Crystal & Symmetry & Case & Functional & Remark & Result & experiment \\
\hline
In2GaAl2Sb5 & Cm & - & PET-OMat-S (machine-learned potential) & - & volume 32.5 Å³/atom & - \\
In2TeSe & Cm & - & rev-vdW-DF2 & - & formation energy -0.38 eV/atom & - \\
(110)-oriented CsCl-type AlCo surface & - & 12.0 Å thin film & DFT (PBEsol) & - & mean distance to the nearest neighbour 2.414 Å; distance between the film's outermost nuclei 10.20 Å; shortest distance between two atoms 2.370 Å & - \\
tetragonal NaO₄Re & I4₁/a, No. 88 & - & DFT (PBEsol) & - & formation energy -1.78 eV/atom & formation enthalpy = -1042 kJ/mol (298.15 K) \\
trigonal Al₃AsSb₂ & P3m1, No. 156 & - & revPBE+D3(BJ) & - & computed band gap 0.40 eV & - \\
CrB-type BNb & Cmcm, No. 63 & boron-site carbon (C_B), on 1 of 14 sublattice sites & r²SCAN+SOC & doubtful: it includes the strain energy of another functional's geometry & substitution energy 1.63 eV & - \\
tetragonal Hf₂N₂O & I4/mmm, No. 139 & neutral vacancy on the hafnium sublattice (V_Hf), 25 atoms per supercell & DFT (PBEsol) & doubtful: the moment doesn't fit the electron count, so bands are partly filled on this k-mesh & net spin moment of the cell 3.063 μB; largest spin moment on one atom 0.309 μB & - \\
orthorhombic AlGa₄P₅ & Imm2, No. 44 & - & PBE+D4 & doubtful: it includes the strain energy of another functional's geometry & formation energy -0.47 eV/atom & - \\
RePtS2Te2 & Imm2 & (110) surface, 5.1 Å film & PET-MAD-S 1.6 (machine-learned potential) & - & surface energy 0.44 J/m2 & - \\
SbVC2 & R3m & sheet, 1 layer & DFT-LDA & doubtful: it includes the strain energy of another functional's geometry & formation energy 0.94 eV/atom & - \\
orthorhombic Hf₂N₄NbTi & Pmmm, No. 47 & neutral oxygen interstitial (Oᵢ), relative to the pure elements, supercell of 32 atoms & DFT (PBEsol) & - & formation energy 0.20 eV & - \\
monoclinic Al₄O₇Sr & C2/c, No. 15 & neutral vacancy on the aluminum sublattice (V_Al) (site 2 of 2), 24 atoms per supercell & DFT (PBEsol) & - & net spin moment of the cell 3 μB; largest spin moment on one atom 0.611 μB & - \\
Mo6GaAl & Pm-3 & neutral Mo-on-Al antisite, 32-atom cell, from the pure elements & SevenNet-l3i5 (machine-learned potential) & - & formation energy 1.24 eV & - \\
hexagonal C₂NbV & P-6m2, No. 187 & - & DFT (PBEsol) & - & lattice constant a 3.027 Å; lattice constant c 4.971 Å; density 7.066 g/cm³; mean distance to the nearest neighbour 2.114 Å; shortest distance between two atoms 2.082 Å & - \\
cubic AgAlCl₆Cs₂ & Fm-3m, No. 225 & - & r2SCAN meta-GGA & - & lattice constant a 10.23 Å & - \\
GeSb2Se2Te2 & R3m & - & MS2 & doubtful: the gap is so narrow that the bands may be crossed or inverted & computed smallest direct gap 0.083 eV & - \\
(100)-oriented orthorhombic NiPtSi₂ surface & Pmn2₁, No. 31 & 3.5 Å thin film & DFT (PBEsol) & doubtful: it includes the strain energy of another functional's geometry & surface energy 1.85 J/m2 & - \\
rhombohedral Al₂Ta₃W₃ & R32, No. 155 & - & SCAN & doubtful: it includes the strain energy of another functional's geometry & formation energy -0.14 eV/atom & - \\
CdZn & P-6m2 & (11-20) surface, 8.7 Å film & DFT (PBE) & - & computed band gap 0.00 eV & - \\
rhombohedral BiFeO₃ & - & neutral vacancy on the iron sublattice (V_Fe), 30 atoms per supercell & r²SCAN+rVV10 & - & net spin moment of the cell 2 μB; largest spin moment on one atom 3.748 μB & - \\
LuO₃Sc & - & (001) film, thickness t ≈ 12 Å (ordered-cell indices), Se substitution at the outermost O sites & DFT (PBE) & - & electron affinity 4.39 eV & - \\
monoclinic AgKO₃Si & C2/c, No. 15 & - & DFT (PBEsol) & - & shortest distance between two atoms 1.605 Å & - \\
MnFe2Co & P4mm & - & PET-OMat-S (machine-learned potential) & - & volume 11.4 Å³/atom & - \\
monoclinic AgAuO₁₂Ti₄Y₂ & Pm, No. 6 & - & DFT (PBEsol) & doubtful & hole mass (harmonic mean over directions) 5.525 m_e & - \\
trigonal Al₂CNTi₄ & P-3m1, No. 164 & neutral vacancy on the aluminum sublattice (V_Al), relative to the pure elements, supercell of 32 atoms & r2SCAN meta-GGA & doubtful: it includes the strain energy of another functional's geometry & formation energy 3.24 eV & - \\
hexagonal Be₅Zr & P6/mmm, No. 191 & - & r2SCAN meta-GGA & - & density of states within about 0.4 eV of the Fermi level 0.227 states/eV per atom; shear modulus (Hill average) 120.6 GPa; Young's modulus (Hill average) 276.0 GPa; elastic constant C11 256.8 GPa; elastic constant C12 83.16 GPa; elastic constant C13 50.84 GPa & - \\
hexagonal Nb₆Sn₆Y & P6/mmm, No. 191 & - & r2SCAN meta-GGA & - & formation energy -0.36 eV/atom & - \\
monoclinic GaIn₃Se₄ & Cm, No. 8 & sheet, 1-layer slab & HSE06@PBE & - & computed band gap 2.30 eV & - \\
quartz (O₂Si) & P3₂21, No. 154 & - & MACE-MPA-0 (machine-learned potential) & - & volume 13.4 Å³/atom & volume = 12.56 Å³/atom (diffraction) \\
Cd3S2Se & Imm2 & (010) surface, 6.3 Å film & r2SCAN meta-GGA & - & mean distance to the nearest neighbour 2.509 Å; distance between the film's outermost nuclei 4.488 Å; shortest distance between two atoms 2.470 Å & - \\
(11-20)-oriented CuPt-ordered AsGa₂P surface & - & 4.0 Å thin film & HSE06@PBE & - & computed band gap 2.44 eV & bulk AsGa2P (alloy, F-43m): band gap = 2.0 eV (300 K) \\
(110)-oriented cubic CoN surface & F-43m, No. 216 & 4.5 Å thin film & PW91 & - & computed band gap 0.00 eV & - \\